Computed values

PET-OMat-S (machine-learned potential) run on Cd2ZnS3 in #119, biaxially strained by -1.5% in the (001) plane finished: elastic strain energy = 2.125 meV/atom, average in-plane stress (tensile positive) = -0.943 GPa
PBE run on ordered Ga0.75Al0.25P0.25As0.75 in #38, +1.6% strain applied along the [010] axis finished: electron band mass = 0.05 m0
PBEsol run on WPt in #123 finished: V/N = 15.1 Å³/atom
PET-OMAD-S (machine-learned potential) run on TiPtSi2 in Pm (remark: without LO-TO splitting) finished: highest optical phonon frequency at Γ = 398 cm^-1
PET-OMat-S+D3(BJ) (machine-learned potential) run on Sc2S2Se in #164 (remark: without LO-TO splitting) finished: highest optical phonon frequency at Γ = 372 cm^-1
HSE06 run on KCuH3 in #140, biaxially strained by -1.5% in the (001) plane finished: calculated band gap = 0.00 eV
PET-MAD-S 1.6 (machine-learned potential) run on TaNb5Bi6 in #8 finished: lowest zone-centre optic mode frequency (negative when imaginary) = 56.16 cm^-1
PBEsol run on K2NaFeF6 in #225 finished: maximum local spin moment = 4.125 Bohr magnetons
PBEsol run on zinc-blende HgSe (remark: without LO-TO splitting) finished: highest optical phonon frequency at Γ = 127 cm^-1; vs lab value: highest zone-centre phonon = 133 cm⁻¹ (90 K, Raman scattering)
MACE-MPA-0+D3(BJ) (machine-learned potential) run on Bi3SbTe6, sheet finished: formation energy per atom = -0.13 eV/atom
r2SCAN run on InAlO3 in #155, biaxially strained by +1% in the (0001) plane (remark: doubtful) finished: hole effective mass (harmonic mean over directions) = 1.753 m0
PBE run on ordered Cd0.5Zn0.5Te in #115, -0.8% strain applied along the [001] axis finished: electron band mass = 0.06 m0